DFT results

Q: What does CHGNet 0.3.0 (machine-learned potential) give for FeSi-type RuSi?
A: The mean atomic volume is 13 A^3/atom.

Task: estimate the PET-OMat-S (machine-learned potential) result for SrNbO3 (P4/mbm) (-0.8% uniaxial strain along [001]).
Answer: mean atomic volume 14 A^3/atom
In the lab, unstrained SrNbO3 (Pnma) shows a volume of 13.07 Å³/atom (diffraction).

Task: estimate the GGA-PBE result for NbV4Cu4P4 (I4/m).
Answer: mean atomic volume 13 A^3/atom

Task: estimate the PBE+D3(BJ) result for BiSbTe3 (Cm).
Answer: mean atomic volume 33 A^3/atom

Task: estimate the SevenNet-0 (machine-learned potential) result for pre-perovskite PbTiO3 (I4/m, no. 87) ((110) in-plane biaxial strain of +1%).
Answer: mean atomic volume 16 A^3/atom
Experiment gives unstrained PbTiO3 (I4/m) a volume of 14.65 Å³/atom (293 K, diffraction).

Q: What does GGA-PBEsol give for NbRu (P63/mmc, no. 194)?
A: The mean atomic volume is 17 A^3/atom.
Experimentally, NbRu (P4/mmm) has a volume of 15.21 Å³/atom (diffraction).

Q: What does r²SCAN give for Na2ClF (P4/mmm)?
A: The mean atomic volume is 18 A^3/atom.

Q: What does GGA-PBE give for ZnCdBi4O12 (Pm) (+1.6% biaxial strain in the (100) plane)?
A: The mean atomic volume is 15 A^3/atom.

Q: What does GGA-PBE give for Ga7P4Sb3 (Cm, no. 8) (ordered, space group Cm, 48% unlike pairs)?
A: The mean atomic volume is 24 A^3/atom.

Q: What does MACE-MPA-0 (machine-learned potential) give for PtNiGeSi (Pmn21, no. 31)?
A: The mean atomic volume is 15 A^3/atom.

Task: estimate the PBE+U result for RbNi2F5 (Imma, no. 74).
Answer: mean atomic volume 15 A^3/atom

Task: estimate the PET-OMAD-S+D3(BJ) (machine-learned potential) result for ZnSnN2 (R-3m).
Answer: mean atomic volume 11 A^3/atom